Calculated properties

Compound & Symmetry & Case & measured & Theory & Remark & Result \\
\hline
Sn2PtSSe5 & - & isolated sheet & - & PBE0@PBE & - & theoretical direct gap Eg,dir 2.559 eV \\
In2GaAlO6 & Cm & - & - & LAK & doubtful: it includes the strain energy of another functional's geometry & formation enthalpy -2.3 eV per atom \\
Fe2Pt3Ni3 & P4mm & +2% uniaxial strain along [001] & - & PBE & - & density of states within about 0.2 eV of the Fermi energy 0.875 states/eV per atom; spin polarization ratio near the Fermi energy -60.17 %; maximum site-projected spin moment 3.035 μB \\
HfCoNiSi2 & I-4m2 & - & - & PBE & - & cell volume per atom 14 A^3/atom \\
ordered Ta0.5Nb0.5O2 & Cmmm & at 12 GPa & - & PBE & - & longest Nb bond length in the first coordination shell 2.061 angstrom; volume strain εV -4.379 % \\
ordered Sn0.25Si0.75O2 & C2 & - & - & PBE & - & me* 0.83 m_0 \\
VW3CN3 & P3m1 & - & - & PET-MAD-S 1.6 (machine-learned potential) & - & elastic stiffness c44 133.2 GPa \\
BAs & - & isolated sheet & - & PBEsol & - & E_vac − E_CBM 4.2 eV \\
RbCu4Te3 & P4/mmm & +4.5% biaxial strain in the (001) plane & - & PET-MAD-S 1.6 (machine-learned potential) & - & total energy per atom referenced to zero strain 11.42 meV/atom; mean in-plane stress σ∥ (positive = tensile) 1.532 GPa \\
Rh3Pb2Se2 & R-3m & - & melting point = 1121 K (powder, DTA peak in sealed silica ampoule) & PBEsol & - & density of states within about 0.2 eV of the Fermi energy 0.467 states/eV per atom; m.p. 1055 K \\
TaNb4P5 & C2/m & - & - & r2SCAN & - & mean P-site bond distance (CN = 6) 2.548 angstrom \\
FeNiP2Br2 & Pm & - & - & r2SCAN & - & density of states within about 0.2 eV of the Fermi energy 0.510 states/eV per atom \\